DFT results

GGA-PBE predicts that GeSiO4 [P21212] has an a-axis lattice constant of 4.245 Å, a b-axis length of 4.697 Å, a unit cell dimension c of 5.265 Å, a crystallographic density D_x of 5.212 g cm⁻³, an average nearest-neighbor distance of 1.828 Å and a shortest Si–neighbor distance in the first coordination shell of 1.802 Å. GGA-PBEsol predicts that ordered In0.5Al0.5P [P3m1] ((11-20) plane strained biaxially by -1%) has an a-axis lattice constant of 3.977 Å, a unit cell dimension c of 6.520 Å, a crystallographic density D_x of 3.755 g cm⁻³, an average nearest-neighbor distance of 2.399 Å, a shortest Al–neighbor distance in the first coordination shell of 2.352 Å and a maximum distance from Al to its first-shell neighbors of 2.414 Å. GGA-PBEsol gives Hf2Ti2C3N [R-3m] (+1% biaxial strain in the (0001) plane) an a-axis lattice constant of 3.179 Å, a unit cell dimension c of 30.34 Å, a crystallographic density D_x of 9.429 g cm⁻³, an average nearest-neighbor distance of 2.214 Å, a shortest Hf–neighbor distance in the first coordination shell of 2.219 Å and a maximum distance from Hf to its first-shell neighbors of 2.290 Å. PBE+D3(BJ) predicts that nickel thiophosphate (NiPS3) [C2/m] (+3% uniaxial strain parallel to [100]) (remark: not the ground state) has an a-axis lattice constant of 5.935 Å, a b-axis length of 9.895 Å, a unit cell dimension c of 6.447 Å, a crystallographic density D_x of 3.435 g cm⁻³, an average nearest-neighbor distance of 2.123 Å and a shortest S–neighbor distance in the first coordination shell of 2.049 Å. Experiment gives NiPS3 (C2/m) a = 5.812 Å (on the paper's own axes). r²SCAN gives Mo3Si5C8 [P3m1] ((0001) plane strained biaxially by +1.5%) an a-axis lattice constant of 3.148 Å, a unit cell dimension c of 21.58 Å, a crystallographic density D_x of 4.701 g cm⁻³, an average nearest-neighbor distance of 1.932 Å, a shortest Si–neighbor distance in the first coordination shell of 1.897 Å and a maximum distance from Si to its first-shell neighbors of 1.949 Å. r²SCAN predicts that MgZnCd2O4 [Cmc2_1] ((010) plane strained biaxially by -1.2%) has an a-axis lattice constant of 6.698 Å, a b-axis length of 12.20 Å, a unit cell dimension c of 5.420 Å, a crystallographic density D_x of 5.678 g cm⁻³, an average nearest-neighbor distance of 2.019 Å and a shortest O–neighbor distance in the first coordination shell of 1.947 Å. LDA predicts that La2Co3Cu3 [Pmmm] ((001) plane strained biaxially by +1.2%) has an a-axis lattice constant of 3.658 Å, a b-axis length of 3.912 Å, a unit cell dimension c of 8.197 Å, a crystallographic density D_x of 9.135 g cm⁻³, an average nearest-neighbor distance of 2.665 Å and a shortest Co–neighbor distance in the first coordination shell of 2.647 Å. GGA-PBE gives O3-sodium cobalt oxide [R-3m] (pressure: 15 GPa) an a-axis lattice constant of 2.858 Å, a unit cell dimension c of 14.97 Å, a crystallographic density D_x of 5.359 g cm⁻³, an average nearest-neighbor distance of 1.998 Å, a shortest O–neighbor distance in the first coordination shell of 1.916 Å and a maximum distance from O to its first-shell neighbors of 1.916 Å. As measured, NaCoO2 (O3 three-layer trigonal, R-3m) at ambient pressure has a = 2.889, c = 15.609 Å (single crystal, hexagonal setting, single-crystal diffraction).